Relaxed structures from a DFT study of interstitial Mn in HfO2 (Pca21)

They can include metastable forms and reference structures, such as a clean host or a free molecule. Learned potentials proposed many of the starting structures, and made any amorphous part.

A periodic cell (Hf64MnO128, charge -3), relaxed in r2SCAN:
193
Lattice="0 10.0601 10.1175 0 10.0601 -10.1175 -10.4923 10.0601 0" pbc="T T T"
O -1.239 10.261 -8.89
O -3.846 14.904 -8.856
O -6.459 15.287 -8.865
O -9.213 19.715 -8.779
O -1.954 12.961 -8.259
O -7.161 17.951 -8.287
Hf -0.199 8.891 -7.59
Hf -2.774 11.221 -7.624
Hf -5.413 13.921 -7.608
Hf -8.054 16.276 -7.585
O -1.407 10.253 -6.333
O -4.046 14.907 -6.332
O -6.66 15.28 -6.335
O -9.269 19.939 -6.309
O -3.308 12.233 -5.784
O -5.934 12.917 -5.821
O -8.562 17.265 -5.772
O -3.336 17.263 -5.794
O -5.946 17.97 -5.79
O -0.7 7.88 -5.739
O -0.703 12.955 -5.721
O -8.561 22.298 -5.667
Hf -2.435 8.892 -5.055
Hf -5.063 11.244 -5.075
Hf -7.688 13.905 -5.068
Hf -5.084 16.272 -5.068
Hf -7.704 18.984 -5.097
Hf -10.288 21.312 -5.076
Hf -2.458 13.915 -5.049
Hf -10.303 16.256 -5.027
O -6.428 10.215 -3.869
O -1.15 5.179 -3.764
O -3.818 9.876 -3.81
O -1.199 10.252 -3.808
O -9.023 14.899 -3.777
O -3.831 14.915 -3.802
O -6.442 15.276 -3.811
O -1.202 15.277 -3.798
O -9.075 19.935 -3.8
O -3.844 19.919 -3.81
O -6.463 20.32 -3.822
O -9.06 24.96 -3.794
O -4.518 12.235 -3.263
O -7.104 12.875 -3.344
O -9.776 17.277 -3.251
O -4.556 17.263 -3.257
O -1.944 17.919 -3.308
O -7.171 17.958 -3.26
O -1.911 7.884 -3.241
O -1.916 12.929 -3.241
O -9.807 22.277 -3.207
O -7.175 22.997 -3.224
Hf -8.073 11.221 -2.583
Hf -2.78 11.233 -2.551
Hf -2.77 6.187 -2.509
Hf -5.422 8.886 -2.532
Hf -0.158 8.897 -2.547
Hf -5.446 13.916 -2.534
Hf -0.164 13.923 -2.534
Hf -8.032 16.265 -2.496
Hf -2.802 16.266 -2.532
Hf -5.437 18.947 -2.545
Hf -8.045 21.307 -2.543
Hf -0.09 3.767 -2.428
O -6.602 10.196 -1.372
O -3.972 9.847 -1.277
O -1.389 10.266 -1.282
O -4.031 14.888 -1.267
O -9.342 15.044 -1.271
O -6.631 15.29 -1.276
O -1.415 15.281 -1.278
O -9.282 19.94 -1.283
O -4.078 19.938 -1.278
O -6.672 20.314 -1.29
O -9.286 24.949 -1.264
O -1.437 5.199 -1.242
O -8.74 12.563 -1.139
O -3.277 12.261 -0.752
O -3.313 7.193 -0.703
O -5.959 7.867 -0.742
O -0.706 7.902 -0.735
O -5.959 12.901 -0.744
O -0.689 12.938 -0.714
O -8.574 17.3 -0.701
O -3.345 17.267 -0.743
O -0.737 17.913 -0.743
O -5.955 17.955 -0.724
O -8.563 22.288 -0.715
O -3.33 22.282 -0.721
O -5.949 22.982 -0.723
O -8.612 27.313 -0.74
O -0.702 2.845 -0.647
Mn -7.421 11.535 -0.132
Hf -2.44 3.829 0.013
Hf -5.085 6.215 -0.008
Hf -7.755 8.946 0.007
Hf -2.439 8.894 -0.018
Hf -4.95 11.259 0.034
Hf -2.438 13.943 -0.007
Hf -10.344 16.282 0.013
Hf -5.074 16.263 -0.018
Hf -7.694 18.959 -0.007
Hf -2.44 18.968 -0.02
Hf -10.318 21.303 -0.021
Hf -5.076 21.296 -0.015
Hf -7.698 23.985 -0.009
Hf -10.311 26.341 0.002
Hf -10.011 11.26 0.094
Hf -7.693 13.913 0.188
O -6.477 10.287 1.186
O -1.202 10.253 1.24
O -9.08 19.943 1.23
O -3.847 19.926 1.245
O -6.452 20.313 1.238
O -1.24 5.245 1.274
O -3.805 9.87 1.284
O -9.155 14.902 1.304
O -3.824 14.917 1.264
O -6.437 15.339 1.291
O -1.214 15.271 1.261
O -9.07 24.941 1.265
O -4.545 7.219 1.808
O -1.912 7.886 1.796
O -4.558 12.255 1.846
O -1.924 12.917 1.795
O -9.772 17.278 1.815
O -4.534 17.267 1.808
O -1.919 17.937 1.798
O -7.169 17.969 1.826
O -9.794 22.296 1.793
O -4.537 22.291 1.792
O -7.154 22.979 1.786
O -9.823 27.25 1.85
O -9.891 12.19 2.011
O -7.23 13.205 2.252
Hf -8.048 11.329 2.443
Hf -2.812 6.206 2.515
Hf -5.445 8.911 2.512
Hf -0.172 8.888 2.507
Hf -2.782 11.249 2.547
Hf -0.168 13.925 2.524
Hf -8.037 16.268 2.546
Hf -2.786 16.271 2.536
Hf -5.408 18.954 2.517
Hf -8.035 21.298 2.497
Hf -0.207 3.885 2.57
Hf -5.39 13.976 2.607
O -6.633 10.285 3.749
O -9.268 19.928 3.735
O -6.653 20.322 3.749
O -1.429 5.232 3.8
O -4.03 9.877 3.784
O -1.413 10.233 3.752
O -9.279 14.925 3.81
O -3.997 14.932 3.826
O -1.401 15.283 3.806
O -6.611 15.376 3.838
O -4.026 19.945 3.772
O -9.287 24.955 3.805
O -0.7 7.892 4.321
O -0.717 12.898 4.288
O -8.569 17.272 4.335
O -3.317 17.286 4.334
O -5.917 17.975 4.336
O -8.565 22.296 4.276
O -3.299 12.229 4.358
O -5.862 12.99 4.465
Hf -2.462 8.885 5.033
Hf -7.668 13.929 5.04
Hf -7.676 18.957 5.032
Hf -10.314 21.276 4.999
Hf -5.068 11.238 5.059
Hf -2.404 13.916 5.099
Hf -10.316 16.277 5.074
Hf -5.057 16.29 5.088
O -1.23 10.249 6.258
O -3.798 14.903 6.334
O -6.429 15.282 6.34
O -9.111 19.881 6.251
O -9.811 22.292 6.701
O -7.151 17.924 6.824
O -4.548 12.221 6.884
O -1.902 12.91 6.903
O -9.8 17.244 6.865
O -4.517 17.258 6.885
Hf -0.209 8.894 7.55
Hf -2.793 11.218 7.583
Hf -5.414 13.915 7.584
Hf -8.046 16.278 7.6
O -1.495 10.158 8.76
O -4.051 14.906 8.849
O -6.667 15.274 8.85
O -9.353 19.874 8.761

A periodic cell (Hf64MnO128, charge +5, atomic moments summing to 2 μB), relaxed in r2SCAN:
193
Lattice="0 10.0601 10.1175 0 10.0601 -10.1175 -10.4923 10.0601 0" pbc="T T T"
O -6.47 15.33 -8.874
O -0.981 10.219 -8.812
O -3.813 14.899 -8.84
O -7.134 17.942 -8.335
O -1.937 12.643 -8.172
Hf -5.481 14.039 -7.6
Hf -8.031 16.278 -7.628
Hf -0.173 8.658 -7.539
Hf -3.44 11.297 -7.395
Mn -0.734 11.411 -7.396
O -1.908 10.212 -6.481
O -9.899 20.42 -6.535
O -4.062 14.927 -6.31
O -6.692 15.33 -6.312
O -6.832 20.202 -6.291
O -0.699 12.722 -6.023
O -6.031 12.925 -5.897
O -8.692 17.479 -5.945
O -0.747 7.9 -5.755
O -3.316 17.265 -5.774
O -5.928 17.913 -5.758
O -8.568 22.324 -5.691
O -3.49 12.345 -5.646
Hf -7.714 13.922 -5.095
Hf -2.482 13.967 -5.036
Hf -10.321 16.248 -5.046
Hf -5.056 16.264 -5.024
Hf -2.468 8.816 -4.931
Hf -7.594 18.829 -4.915
Hf -5.251 11.495 -4.733
Hf -10.274 21.502 -4.678
O -8.989 20.024 -3.894
O -1.174 5.223 -3.78
O -3.795 9.971 -3.82
O -6.457 10.155 -3.78
O -1.131 10.16 -3.833
O -9.054 14.897 -3.794
O -3.792 14.885 -3.768
O -6.446 15.244 -3.78
O -1.215 15.266 -3.788
O -3.779 19.92 -3.771
O -9.071 24.952 -3.786
O -6.363 20.263 -3.747
O -1.658 12.754 -3.493
O -6.961 12.746 -3.441
O -9.692 17.302 -3.325
O -1.874 17.929 -3.272
O -7.086 22.959 -3.284
O -1.865 7.847 -3.24
O -4.501 17.237 -3.235
O -7.083 17.891 -3.198
O -4.409 12.327 -3.087
O -9.635 22.36 -3.025
Hf -0.16 3.842 -2.515
Hf -2.773 6.172 -2.512
Hf -0.113 8.846 -2.51
Hf -5.373 8.861 -2.501
Hf -8.003 11.199 -2.546
Hf -2.725 11.233 -2.504
Hf -5.398 13.983 -2.451
Hf -0.161 13.987 -2.471
Hf -8.031 16.223 -2.501
Hf -2.769 16.291 -2.501
Hf -5.328 18.918 -2.48
Hf -7.902 21.299 -2.478
O -1.409 5.188 -1.259
O -3.98 9.871 -1.285
O -1.359 10.236 -1.295
O -6.619 10.261 -1.256
O -9.27 14.902 -1.263
O -6.653 15.272 -1.251
O -1.397 15.268 -1.262
O -9.224 19.918 -1.323
O -9.249 24.953 -1.26
O -4.015 14.93 -1.24
O -3.987 19.92 -1.237
O -6.602 20.274 -1.247
O -0.697 7.874 -0.75
O -8.559 12.243 -0.76
O -0.714 12.91 -0.753
O -5.977 22.938 -0.793
O -0.711 2.835 -0.7
O -3.316 7.2 -0.737
O -5.909 7.897 -0.718
O -3.276 12.224 -0.706
O -5.953 12.924 -0.717
O -8.595 17.263 -0.743
O -3.321 17.295 -0.715
O -5.942 17.942 -0.69
O -0.713 17.937 -0.736
O -3.337 22.285 -0.733
O -8.558 27.319 -0.726
O -8.516 22.237 -0.634
Hf -10.248 11.194 -0.124
Hf -2.485 3.841 -0.037
Hf -5.049 6.22 -0.003
Hf -7.659 8.887 0.016
Hf -2.449 8.9 -0.008
Hf -5.047 11.226 0.001
Hf -7.676 13.905 0.011
Hf -2.444 13.904 0.048
Hf -10.322 16.272 -0.014
Hf -5.072 16.272 0.033
Hf -7.708 18.944 -0.013
Hf -2.451 18.939 0.03
Hf -10.314 21.283 -0.036
Hf -5.105 21.274 -0.047
Hf -7.69 23.971 -0.005
Hf -10.308 26.31 -0.021
O -1.252 5.169 1.246
O -1.218 10.251 1.238
O -9.114 19.908 1.236
O -8.958 9.934 1.27
O -3.823 9.861 1.264
O -6.397 10.27 1.298
O -9.085 14.888 1.261
O -3.833 14.908 1.275
O -6.458 15.256 1.265
O -1.202 15.287 1.268
O -3.885 19.913 1.324
O -6.491 20.334 1.279
O -9.081 24.955 1.256
O -4.677 22.455 1.646
O -9.749 27.295 1.724
O -4.534 7.202 1.813
O -1.912 7.868 1.772
O -9.882 12.288 1.797
O -4.53 12.251 1.785
O -7.216 12.91 1.814
O -1.918 12.938 1.836
O -9.813 17.212 1.807
O -4.552 17.261 1.808
O -7.21 17.906 1.755
O -1.892 17.932 1.787
O -9.837 22.3 1.772
O -7.204 23.051 1.801
Hf -8.112 21.373 2.438
Hf -0.125 4.068 2.508
Hf -2.824 6.238 2.538
Hf -5.426 8.885 2.538
Hf -0.192 8.873 2.49
Hf -2.799 11.239 2.528
Hf -5.41 13.906 2.537
Hf -0.17 13.933 2.535
Hf -8.032 16.246 2.531
Hf -2.815 16.248 2.532
Hf -5.561 18.862 2.531
Hf -8.006 11.247 2.591
O -1.409 5.163 3.79
O -4.087 9.899 3.805
O -1.421 10.244 3.786
O -9.301 14.91 3.807
O -4.037 14.921 3.796
O -6.663 15.257 3.789
O -1.421 15.316 3.809
O -9.351 19.936 3.793
O -7.096 20.136 3.768
O -4.729 20.252 3.828
O -9.28 25.036 3.794
O -0.708 7.871 4.311
O -3.318 12.241 4.339
O -5.954 12.869 4.294
O -0.701 12.947 4.346
O -8.6 17.219 4.312
O -3.391 17.366 4.262
O -6.02 17.894 4.324
O -8.627 22.343 4.268
Hf -2.438 8.895 5.06
Hf -5.045 11.253 5.106
Hf -7.653 13.924 5.081
Hf -2.439 13.911 5.065
Hf -10.32 16.293 5.091
Hf -5.07 16.264 5.058
Hf -10.321 21.328 5.07
Hf -7.765 18.806 5.177
O -1.181 10.251 6.338
O -3.808 14.913 6.327
O -6.423 15.278 6.324
O -9.072 19.945 6.325
O -9.722 17.292 6.827
O -4.464 17.308 6.81
O -4.482 12.238 6.86
O -1.876 12.911 6.867
O -7.107 17.893 6.921
O -9.71 22.317 6.869
Hf -0.165 8.871 7.586
Hf -2.759 11.233 7.598
Hf -5.387 13.915 7.588
Hf -8.003 16.231 7.621
O -6.612 15.272 8.85
O -9.229 19.899 8.822
O -1.372 10.248 8.893
O -4.002 14.882 8.865

A periodic cell (Hf64MnO128, charge -2, atomic moments summing to 1 μB), relaxed in r2SCAN:
193
Lattice="0 10.0601 10.1175 0 10.0601 -10.1175 -10.4923 10.0601 0" pbc="T T T"
O -1.235 10.255 -8.874
O -3.843 14.899 -8.856
O -6.458 15.276 -8.862
O -9.213 19.701 -8.751
O -1.955 12.95 -8.263
O -7.164 17.936 -8.288
Hf -0.219 8.862 -7.572
Hf -2.781 11.219 -7.607
Hf -5.416 13.915 -7.601
Hf -8.054 16.266 -7.58
O -1.423 10.238 -6.32
O -4.047 14.899 -6.327
O -6.664 15.269 -6.331
O -9.3 19.919 -6.278
O -3.318 12.226 -5.779
O -5.942 12.908 -5.81
O -8.568 17.251 -5.761
O -3.336 17.259 -5.785
O -5.952 17.946 -5.774
O -0.715 7.862 -5.734
O -0.714 12.937 -5.728
O -8.58 22.306 -5.71
Hf -5.066 11.235 -5.069
Hf -7.691 13.901 -5.062
Hf -5.081 16.257 -5.058
Hf -7.705 18.956 -5.064
Hf -10.309 21.307 -5.051
Hf -2.45 8.874 -5.048
Hf -2.461 13.909 -5.046
Hf -10.313 16.243 -5.034
O -1.169 5.181 -3.765
O -3.824 9.87 -3.807
O -6.434 10.215 -3.847
O -1.203 10.243 -3.798
O -9.042 14.894 -3.774
O -3.831 14.906 -3.796
O -6.449 15.269 -3.806
O -1.207 15.274 -3.789
O -9.074 19.934 -3.781
O -3.838 19.919 -3.798
O -6.457 20.312 -3.799
O -9.068 24.964 -3.78
O -4.519 12.23 -3.26
O -7.114 12.873 -3.32
O -9.781 17.272 -3.251
O -1.932 17.926 -3.282
O -1.916 7.881 -3.23
O -1.91 12.919 -3.243
O -4.552 17.259 -3.25
O -7.166 17.957 -3.246
O -9.796 22.284 -3.216
O -7.167 22.983 -3.232
Hf -8.059 11.213 -2.58
Hf -0.125 3.785 -2.455
Hf -2.782 6.186 -2.511
Hf -5.42 8.88 -2.526
Hf -0.161 8.894 -2.536
Hf -2.776 11.225 -2.549
Hf -5.433 13.903 -2.527
Hf -0.167 13.921 -2.522
Hf -8.044 16.278 -2.52
Hf -2.8 16.262 -2.526
Hf -5.422 18.947 -2.531
Hf -8.04 21.298 -2.526
O -3.965 9.829 -1.282
O -6.597 10.242 -1.333
O -1.387 10.261 -1.272
O -4.033 14.897 -1.269
O -9.327 15.014 -1.261
O -6.637 15.312 -1.292
O -1.416 15.278 -1.268
O -9.279 19.933 -1.269
O -4.064 19.938 -1.27
O -6.666 20.311 -1.274
O -9.286 24.956 -1.255
O -1.431 5.201 -1.244
O -8.689 12.503 -1.077
O -3.28 12.254 -0.764
O -0.691 2.843 -0.656
O -3.319 7.189 -0.704
O -5.962 7.882 -0.732
O -0.702 7.895 -0.729
O -5.947 12.926 -0.718
O -0.688 12.931 -0.711
O -8.573 17.286 -0.702
O -3.338 17.269 -0.734
O -0.724 17.924 -0.725
O -5.95 17.959 -0.712
O -8.566 22.287 -0.712
O -3.33 22.284 -0.72
O -5.95 22.977 -0.721
O -8.606 27.326 -0.721
Hf -2.438 3.828 0.016
Hf -5.084 6.212 -0.002
Hf -2.436 8.883 -0.01
Hf -7.738 8.952 0.021
Hf -4.937 11.223 0.019
Hf -2.441 13.93 -0.003
Hf -7.73 14.034 0.05
Hf -10.349 16.283 0.02
Hf -5.065 16.272 -0.01
Hf -7.695 18.953 0.002
Hf -2.44 18.968 -0.009
Hf -10.316 21.298 -0.006
Hf -5.075 21.295 -0.003
Hf -7.697 23.981 -0.002
Hf -10.314 26.334 0.015
Hf -10.061 11.249 0.115
Mn -7.386 11.616 0.067
O -6.448 10.254 1.244
O -9.078 19.936 1.247
O -1.231 5.233 1.278
O -3.796 9.851 1.285
O -1.198 10.244 1.252
O -9.133 14.9 1.304
O -3.839 14.901 1.258
O -6.467 15.337 1.271
O -1.222 15.264 1.265
O -3.845 19.923 1.255
O -6.452 20.309 1.251
O -9.073 24.935 1.27
O -4.546 7.203 1.812
O -1.91 7.875 1.801
O -4.51 12.233 1.826
O -1.912 12.908 1.795
O -9.781 17.271 1.818
O -4.541 17.256 1.81
O -1.931 17.927 1.804
O -7.175 17.965 1.828
O -9.789 22.288 1.806
O -4.54 22.286 1.801
O -7.156 22.971 1.793
O -7.149 12.984 1.918
O -9.834 27.235 1.868
O -9.887 12.194 1.988
Hf -2.81 6.199 2.524
Hf -5.435 8.886 2.536
Hf -0.174 8.884 2.523
Hf -8.107 11.219 2.521
Hf -2.779 11.238 2.548
Hf -5.425 13.922 2.541
Hf -0.171 13.915 2.528
Hf -2.8 16.25 2.538
Hf -5.413 18.945 2.522
Hf -8.035 21.291 2.513
Hf -0.206 3.876 2.576
Hf -8.045 16.276 2.552
O -1.433 5.223 3.807
O -4.038 9.872 3.794
O -6.654 10.243 3.787
O -1.414 10.226 3.773
O -9.289 14.913 3.816
O -4.03 14.901 3.804
O -6.654 15.293 3.803
O -1.414 15.269 3.805
O -9.272 19.919 3.759
O -4.037 19.93 3.782
O -6.656 20.305 3.767
O -9.289 24.943 3.81
O -0.704 7.882 4.331
O -0.72 12.893 4.303
O -8.574 17.261 4.346
O -3.329 17.262 4.337
O -5.94 17.938 4.328
O -8.566 22.286 4.298
O -3.312 12.222 4.36
O -5.925 12.934 4.375
Hf -7.68 18.945 5.044
Hf -10.317 21.277 5.018
Hf -2.458 8.878 5.052
Hf -5.078 11.232 5.06
Hf -7.688 13.919 5.071
Hf -2.427 13.905 5.087
Hf -10.323 16.269 5.082
Hf -5.066 16.26 5.072
O -1.218 10.245 6.282
O -3.81 14.897 6.328
O -6.436 15.273 6.329
O -9.093 19.901 6.277
O -9.8 22.293 6.741
O -7.157 17.93 6.844
O -4.546 12.228 6.871
O -1.906 12.907 6.898
O -9.798 17.256 6.873
O -4.527 17.254 6.874
Hf -0.199 8.897 7.58
Hf -2.791 11.217 7.592
Hf -5.412 13.913 7.593
Hf -8.052 16.282 7.614
O -1.468 10.178 8.789
O -9.308 19.9 8.793
O -4.048 14.903 8.85
O -6.666 15.276 8.851

A periodic cell (Hf64MnO128, atomic moments summing to 1 μB), relaxed in r2SCAN with forces of up to 0.15 eV/Å left:
193
Lattice="0 10.0601 10.1175 0 10.0601 -10.1175 -10.4923 10.0601 0" pbc="T T T"
O -1.248 10.269 -8.854
O -3.831 14.915 -8.86
O -6.45 15.285 -8.862
O -9.228 19.703 -8.745
O -1.935 12.94 -8.283
O -7.163 17.937 -8.276
Hf -0.228 8.852 -7.561
Hf -2.792 11.23 -7.588
Hf -5.413 13.924 -7.594
Hf -8.052 16.26 -7.577
O -1.433 10.235 -6.311
O -4.035 14.907 -6.328
O -6.655 15.28 -6.331
O -9.315 19.919 -6.269
O -3.327 12.234 -5.773
O -5.945 12.919 -5.794
O -0.715 12.924 -5.772
O -8.567 17.254 -5.754
O -3.326 17.271 -5.783
O -5.945 17.949 -5.763
O -8.597 22.311 -5.769
O -0.726 7.866 -5.735
Hf -5.066 11.243 -5.058
Hf -7.688 13.923 -5.065
Hf -2.451 13.917 -5.054
Hf -5.068 16.263 -5.054
Hf -2.463 8.877 -5.041
Hf -10.314 16.25 -5.048
Hf -7.702 18.95 -5.042
Hf -10.322 21.31 -5.039
O -1.189 5.211 -3.778
O -3.834 9.88 -3.799
O -6.455 10.248 -3.789
O -1.206 10.25 -3.79
O -9.062 14.904 -3.785
O -3.826 14.91 -3.796
O -6.45 15.285 -3.806
O -1.207 15.286 -3.793
O -9.07 19.945 -3.774
O -3.826 19.941 -3.791
O -6.446 20.319 -3.792
O -9.072 24.975 -3.789
O -4.519 12.242 -3.254
O -7.129 12.916 -3.286
O -1.896 12.921 -3.259
O -9.782 17.282 -3.254
O -7.155 22.983 -3.258
O -1.919 7.899 -3.222
O -4.536 17.272 -3.247
O -7.155 17.971 -3.238
O -1.913 17.955 -3.246
O -9.78 22.304 -3.235
Hf -8.064 11.249 -2.627
Hf -2.765 11.233 -2.554
Hf -0.157 3.839 -2.495
Hf -2.786 6.207 -2.514
Hf -5.419 8.875 -2.51
Hf -0.159 8.905 -2.525
Hf -5.401 13.92 -2.536
Hf -0.161 13.931 -2.52
Hf -8.048 16.301 -2.549
Hf -2.79 16.272 -2.529
Hf -5.406 18.962 -2.524
Hf -8.031 21.304 -2.52
O -1.413 5.218 -1.256
O -3.986 9.848 -1.278
O -1.39 10.267 -1.264
O -4.021 14.918 -1.269
O -9.29 14.979 -1.27
O -1.401 15.3 -1.267
O -6.623 15.358 -1.298
O -9.274 19.943 -1.259
O -4.031 19.95 -1.266
O -6.651 20.324 -1.266
O -9.274 24.977 -1.261
O -6.684 10.348 -1.242
O -8.625 12.43 -0.902
O -3.263 12.271 -0.768
O -0.694 2.85 -0.692
O -3.322 7.207 -0.71
O -5.963 7.919 -0.719
O -0.692 7.901 -0.722
O -0.678 12.944 -0.71
O -5.923 12.961 -0.717
O -8.561 17.28 -0.709
O -3.321 17.281 -0.724
O -5.932 17.981 -0.702
O -0.705 17.96 -0.707
O -8.562 22.302 -0.716
O -3.329 22.303 -0.722
O -5.946 22.989 -0.727
O -8.598 27.348 -0.714
Hf -2.439 3.849 0.013
Hf -5.077 6.223 0.001
Hf -2.42 8.884 0
Hf -4.868 11.24 0.027
Hf -2.424 13.951 -0.002
Hf -7.697 14.119 -0.034
Hf -10.332 16.291 0.016
Hf -5.041 16.302 -0.006
Hf -7.689 18.963 0.003
Hf -2.442 18.979 0.001
Hf -10.309 21.308 0.007
Hf -5.073 21.306 0.004
Hf -7.689 23.989 0.001
Hf -10.311 26.342 0.019
Hf -7.73 8.926 0.066
Hf -10.226 11.227 0.072
Mn -7.293 11.599 0.178
O -1.203 5.225 1.27
O -3.76 9.878 1.288
O -6.396 10.225 1.268
O -1.179 10.249 1.269
O -9.081 14.924 1.275
O -3.836 14.905 1.26
O -6.456 15.306 1.258
O -1.219 15.276 1.263
O -9.063 19.945 1.261
O -3.845 19.933 1.262
O -6.45 20.321 1.266
O -9.073 24.945 1.262
O -7.203 12.865 1.701
O -4.535 7.214 1.811
O -1.899 7.878 1.801
O -4.498 12.252 1.821
O -1.904 12.916 1.796
O -9.78 17.277 1.814
O -4.543 17.262 1.816
O -1.938 17.938 1.806
O -7.165 17.963 1.82
O -9.779 22.295 1.822
O -4.535 22.3 1.804
O -7.155 22.983 1.803
O -9.833 12.205 1.868
O -9.833 27.236 1.88
Hf -0.184 3.863 2.55
Hf -2.792 6.205 2.527
Hf -0.163 8.892 2.533
Hf -5.422 13.921 2.523
Hf -0.168 13.921 2.527
Hf -2.802 16.257 2.538
Hf -5.413 18.956 2.527
Hf -8.03 21.303 2.532
Hf -5.41 8.875 2.562
Hf -8.129 11.141 2.552
Hf -2.755 11.248 2.563
Hf -8.047 16.295 2.553
O -1.418 5.221 3.796
O -4.038 9.884 3.802
O -6.671 10.231 3.8
O -1.409 10.239 3.798
O -9.293 14.915 3.801
O -4.054 14.893 3.783
O -6.67 15.263 3.778
O -1.42 15.272 3.799
O -9.276 19.932 3.781
O -4.045 19.935 3.793
O -6.655 20.308 3.796
O -9.281 24.947 3.801
O -0.703 7.89 4.34
O -5.966 12.905 4.294
O -0.717 12.906 4.318
O -8.574 17.267 4.346
O -3.334 17.257 4.343
O -5.956 17.938 4.333
O -8.564 22.286 4.344
O -3.321 12.237 4.357
Hf -10.325 21.291 5.034
Hf -2.447 8.883 5.074
Hf -5.078 11.241 5.064
Hf -7.705 13.915 5.065
Hf -2.44 13.917 5.077
Hf -10.326 16.273 5.075
Hf -5.075 16.263 5.06
Hf -7.686 18.945 5.053
O -1.202 10.256 6.317
O -3.821 14.923 6.318
O -6.447 15.284 6.315
O -9.084 19.928 6.295
O -9.788 22.305 6.808
O -4.533 12.252 6.858
O -1.905 12.927 6.882
O -9.788 17.275 6.873
O -4.54 17.283 6.87
O -7.159 17.957 6.867
Hf -0.172 8.903 7.606
Hf -2.783 11.238 7.596
Hf -5.412 13.927 7.592
Hf -8.05 16.287 7.608
O -1.414 10.242 8.839
O -4.04 14.918 8.847
O -6.657 15.297 8.848
O -9.27 19.973 8.833
